- Li2Al2SiS6 [Cc]: DFT (r2SCAN) density 2.08 g/cm³, energy relative to competing phases 22 meV/atom, energy of cohesion 4.23 eV per atom
- NaSb3O4I2 [P1]: DFT (r2SCAN) ε_∞ (r2SCAN) 4.98
- Pt4Si [P4/nmm]: DFT (r2SCAN) volume per atom 15 Å^3/atom
- PuCl2 [P4_2/mnm]: r2SCAN+rVV10 largest atom-resolved magnetic moment 5.26 μ_B, magnetization 0.77 T, energetic preference for ferromagnetism over the lowest-lying alternative ordering 25 meV per magnetic atom
- trigonal rubidium hexafluorogermanate: DFT (r2SCAN) net spin moment 0.0 μB/atom
- Rb3Ta3O6(BO3)2 [P-62m]: DFT (r2SCAN) formation energy per atom -2.9 eV per atom
- MgGa4N4 [R3m]: hybrid DFT (HSE06) calculated VBM–CBM gap 2.3 eV
- ZnBeSe2 [I-42d]: a calculation of effective masses (r2SCAN on HSE06's structure, without spin-orbit coupling) average hole effective mass (r2SCAN) 0.66 mₑ, electron density-of-states effective mass 0.21 mₑ, electron effective mass in the lightest direction 0.21 mₑ, heaviest principal electron mass 0.25 mₑ, energy of the next band above the CBM at the same k-point, relative to the CBM 0.09 eV, valence-band DOS effective mass 1.29 mₑ
- BaAl4 [I4/mmm]: DFT (PBEsol) full-QHA α_V/3 at 300 K (PBEsol) 16.0 ppm/K, fraction of the positive thermal expansion canceled by negative-Grüneisen modes at 300 K (PBEsol) 0.0 %
- Hf2NiIr5 [P4/mmm]: DFT (r2SCAN) density 19.14 g/cm³, energy of cohesion 7.41 eV per atom, density of states at the Fermi level 0.602 per eV per atom
- sodium hexafluorobismuthate (NaBiF6) [R-3]: DFT (r2SCAN) density 4.59 g/cm³, energy relative to competing phases -79 meV/atom, energy of cohesion 3.42 eV per atom
- tellurium dioxide (TeO2) [P-42_1m]: r2SCAN+rVV10 net spin moment 0.0 μB/atom
- Tl2PbSb [P4/nmm]: PBEsol, quasi-harmonic to first order α_L (directional mean, 300 K, PBEsol) 26.9 ppm/K, average Grüneisen parameter at 300 K (PBEsol) 2.15, (∂P/∂T)_V at 300 K from PBEsol 3.08 MPa/K
- alpha-Hg2MoO4 [C2/c]: r2SCAN+D4 average electron effective mass 0.63 mₑ
- Mg2Al2Se5 [P-3m1]: hybrid DFT (HSE06) calculated minimum vertical gap between the valence and conduction bands 2.12 eV, density 3.76 g/cm³, energy relative to competing phases 25 meV/atom
- CuBSe2 [P-4m2]: hybrid DFT (HSE06) calculated VBM–CBM gap 1.4 eV
- NaAgTa2O6 [R3]: hybrid DFT (HSE06) calculated VBM–CBM gap 3.7 eV
- Zr2SiAs3 [P-4m2]: phonons alone in r2SCAN, at 300 K electron λ_mfp (300 K, r2SCAN) 7.5 nm
- La2UO6 [P-3m1]: DFT (r2SCAN) high-frequency dielectric constant 5.52, lowest Γ-point optical vibrational wavenumber 88 cm^-1, frequency of the highest optical mode at the Γ point (LO–TO splitting included) 761 cm^-1, lowest polar phonon frequency 128 cm^-1, Δn(0) 0.41
- LiCu [R-3m]: phonons alone in PBEsol, at 300 K electron mean free path at 300 K 12.7 nm
- Rb6(TeO3)TeF2 [Cm]: r2SCAN with independent particles and HSE06's gap, where absorption reaches 1 per μm E(α = 1 μm⁻¹) 3.43 eV
- HfSb2O6 [P3]: r2SCAN+rVV10 m_h* along the heaviest direction 0.81 mₑ, splitting between the top two valence bands at the VBM 1.91 eV, minimum energy separation to the next conduction band for states near the CBM 1.56 eV, minimum splitting between the top two valence bands near the VBM 1.81 eV
- YbNiH3 [Pm-3m]: DFT (r2SCAN) net spin moment 0.0 μB/atom
- Rb2KTlCl4 [R-3m]: r2SCAN+rVV10 (remark: without LO-TO splitting) highest optical phonon frequency at Γ 149 cm^-1
- calcium diantimonide (CaSb2) [P2_1/m]: r2SCAN+rVV10 density 5.47 g/cm³, energy relative to competing phases -4 meV/atom, energy of cohesion 3.33 eV per atom, density of states at the Fermi level 0.20 per eV per atom
- RhBe [Pm-3m]: linear response in r2SCAN EPC constant λ 0.36
- RbCrSCl [P4/nmm]: r2SCAN+rVV10 (remark: the magnetic order is undecided) net spin moment 0.0 μB/atom
- Li2Ca5Hf10N16 [R-3m]: r2SCAN+rVV10 transparency bandwidth above the lowest plasmon energy 0.08 eV, energy width of the hyperbolic regime 0.35 eV, chroma in the L*a*b* color space 21, lightness in CIE L*a*b* colour space 43, colour coordinate a* 17, CIELAB b* -13
- strontium bromide (SrBr2) [Pnma]: r2SCAN+rVV10 lattice thermal conductivity along the least conductive direction at 300 K (BTE, r2SCAN) 1.35 W m-1 K-1, proportion of κ_lat due to interband phonon tunnelling at 300 K (r2SCAN with vdW interactions) 7 %, r2SCAN+vdW average phonon linewidth-to-frequency ratio at 300 K 2.7 %, lattice thermal conductivity anisotropy ratio κ_max/κ_min at 300 K (BTE, r2SCAN) 1.28, mean free path above which phonons carry half of the heat at 300 K (Boltzmann transport, r²SCAN) 22.2 nm, r2SCAN-BTE orientationally averaged lattice thermal conductivity at 300 K in the isotopically pure limit 1.58 W m-1 K-1
- SrBi2Al2O7 [I4/mmm]: DFT (r2SCAN) calculated VBM–CBM gap 2.8 eV
- pyrite-type cadmium peroxide: a calculation of effective masses (r2SCAN on HSE06's structure, without spin-orbit coupling) average hole effective mass (r2SCAN) 1.24 mₑ, electron density-of-states effective mass 8.71 mₑ, electron effective mass in the lightest direction 2.83 mₑ, heaviest principal electron mass 2.83 mₑ, energy of the next band above the CBM at the same k-point, relative to the CBM 1.99 eV, valence-band DOS effective mass 2.60 mₑ
- RuZn3 [I4/mmm]: DFT (r2SCAN) volume per atom 14 Å^3/atom [experimental value: volume = 13.80 Å³/atom (293 K, diffraction)]